Simulation summary

- 3R-MoS2 [R3m, no. 160]: r2SCAN+D3(BJ) hole mass (harmonic mean over directions) 0.707 m_e [experimental value: MoS2 (2H, P63/mmc): hole mass = 0.8 m_e (in the basal plane, 20 K, ARPES)]
- GeBi2Te4 [R-3m, no. 166], uniaxial [11-20] strain of -1.2%: r2SCAN+rVV10 hole mass (harmonic mean over directions) 0.167 m_e, energy relative to the unstrained cell 0.891 meV/atom, uniaxial stress, positive in tension -0.723 GPa
- Sr6N2BiAs [Fm-3m, no. 225], with the lattice vectors of Sr6N2BiSb: mBJ hole mass (harmonic mean over directions) 0.317 m_e
- C3H3IO2 [Cmce], at 0.5 GPa: HSE06+D3(BJ) (remark: doubtful) hole mass (harmonic mean over directions) 4.334 m_e
- C10H20MgO12 [P-1, no. 2], at 1 GPa: r2SCAN hole mass (harmonic mean over directions) 4.026 m_e
- PbCd3SSe3 [P3m1]: r2SCAN hole mass (harmonic mean over directions) 0.801 m_e
- C4H6N2S2Sn [Pmmn, no. 59], at 3 GPa: HSE06+D3 (remark: doubtful) hole mass (harmonic mean over directions) 2.425 m_e
- Sr3WO6 [Fm-3m, no. 225], at 3 GPa: PBEsol (remark: doubtful) hole mass (harmonic mean over directions) 1.666 m_e
- Pb3MgS4 [Cmmm, no. 65]: LMBJ hole mass (harmonic mean over directions) 0.164 m_e
- K2SnH5F [I4mm]: LDA hole mass (harmonic mean over directions) 0.630 m_e
- baddeleyite-type TiO2 [P21/c, no. 14], uniaxial [010] strain of +1%: PBEsol hole mass (harmonic mean over directions) 1.065 m_e, energy relative to the unstrained cell 0.844 meV/atom, uniaxial stress, positive in tension 3.053 GPa [experimental value: unstrained TiO2 (anatase, I41/amd): hole mass = 0.8 m_e]
- As2SSe2 [R-3m, no. 166], uniaxial [11-20] strain of +1.2%: r2SCAN+D3(BJ) (remark: doubtful) hole mass (harmonic mean over directions) 0.421 m_e